| formula | space group | case | functional | remark | result | expt. |
|---|---|---|---|---|---|---|
| 2H-SiGe | - | - | GW (G0W0 from LDA) | - | calculated electronic band gap 0.8 eV | Si0.5Ge0.5 (alloy, amorphous): optical gap 1.45 eV (film, hydrogenated a-Si,Ge:H, about 50 at.% Ge, glow discharge, Tauc plot) |
| anti-Ruddlesden-Popper Ca4Sb2O | #139 | - | PBE | - | lowest zone-center optical phonon frequency (negative if imaginary) 56.07 1/cm | - |
| CsCl-type AgLa | #221 | - | PBEsol | - | mean atomic volume 26 Å3/atom | volume 26.58 Å³/atom (diffraction) |
| W2Mo5CrN8 | #6 | -1% uniaxial deformation along [010] | MS2 | - | DOS near E_F (about ±0.4 eV) 0.386 states/eV per atom | - |
| rhombohedral BaTiO3 | - | - | PBEsol | - | mean atomic volume 13 Å3/atom | volume 12.84 Å³/atom (diffraction) |
| Ta2O5 | #139 | - | SevenNet-l3i5 (machine-learned potential) | doubtful | total-energy difference E − E_Pmm2 80.68 meV per atom | - |
| TiTe2 | - | two-dimensional crystal | r²SCAN | doubtful | DOS near E_F (about ±0.2 eV) 0.372 states/eV per atom | - |
| ZrTaNb2N4 | #156 | - | PET-MAD-S 1.6 (machine-learned potential) | - | polycrystalline shear modulus in the Voigt-Reuss-Hill approximation 193.8 GPa; VRH Young's modulus 460.4 GPa; elastic constant C11 493.3 GPa; elastic constant C12 118.9 GPa; elastic constant C13 90.87 GPa; elastic constant C33 633.6 GPa | - |